| Crystal | Space group | Functional | Volume per atom [Å³/atom] | observed |
|---|---|---|---|---|
| (NH4)3Ga2(PO4)3 | C2/c | r2SCAN | 9.1 | - |
| CoLi2O3 | C2/m, #12 | HSE06 | 7.9 | - |
| InCaSbTe3 | C2/m, #12 | rev-vdW-DF2 | 32.4 | - |
| Ti3Sn4Ge2F24 | C2 | rev-vdW-DF2 | 15.1 | - |
| TlCs2I3 | P-3m1, #164 | r2SCAN | 53.5 | - |
| Ba5Te4I4Cl2 | P4/n, #85 | r2SCAN+rVV10 | 37.8 | - |
| scrutinyite-type tin dioxide | - | r2SCAN | 11.9 | SnO2 (P42/mnm): volume = 11.92 Å³/atom (diffraction) |
| Li2TaSbO6 | R3 | r2SCAN | 10.4 | - |
| Tc2BaAs2 | I4/mmm, #139 | r2SCAN | 22.0 | - |
| AlSeCl7 | R3m, #160 | r2SCAN+D4 | 30.6 | AlSeCl7 (P1): volume = 28.02 Å³/atom (diffraction) |
| Mo2WTe2O15 | Cc, #9 | r2SCAN | 12.2 | - |
| arsenic sulfoiodide (AsSI) | Pna2_1, #33 | r2SCAN+rVV10 | 29.1 | - |
| CrBa2S2Br2 | I4/mmm, #139 | r2SCAN+rVV10 | 28.0 | - |
| Mg2B2O5 | P-1 | r2SCAN+rVV10 | 9.4 | volume = 9.52 Å³/atom (296 K, diffraction) |
| ScPbO2F | P4/mmm, #123 | r2SCAN | 13.8 | - |
| Ag3Na3Sb2 | P-3m1, #164 | PBE | 31.5 | - |
| SnP2S6 | R3, #146 | HSE06+D3 | 21.5 | - |
| UBaNa2OS4 | Imm2, #44 | r2SCAN | 25.4 | - |
| Ag3Rb3As2 | R-3m, #166 | r2SCAN+rVV10 | 29.1 | - |
| Ag2AlBS4 | Pc | r2SCAN | 18.7 | - |
| RhPS | R3, #146 | r2SCAN | 15.2 | - |
| LaSbS | P4/nmm, #129 | r2SCAN | 26.6 | - |
| CoScB2O6 | R-3, #148 | r2SCAN | 8.9 | - |
| Rb2KPtH3 | P4/mmm | r2SCAN+rVV10 | 22.9 | - |
| L-SbOF | Pnma | r2SCAN+D4 | 16.9 | volume = 16.62 Å³/atom (diffraction) |
| Cu2LiS2 | I4/mmm, #139 | r2SCAN | 16.5 | - |
| HgCuSBr | Pmc2_1, #26 | r2SCAN+D4 | 23.6 | HgCuSBr (Pbam): volume = 23.72 Å³/atom (diffraction) |
| RbBaLuF6 | P312 | r2SCAN | 20.6 | - |
| CoScGe | P-62m, #189 | r2SCAN | 15.6 | - |
| K4P3H7 | R3, #146 | r2SCAN | 22.1 | - |
| AuCa2N | Cmcm, #63 | r2SCAN | 19.6 | volume = 19.89 Å³/atom (diffraction) |
| MgK2GeSe4 | I-42m, #121 | r2SCAN+rVV10 | 26.4 | - |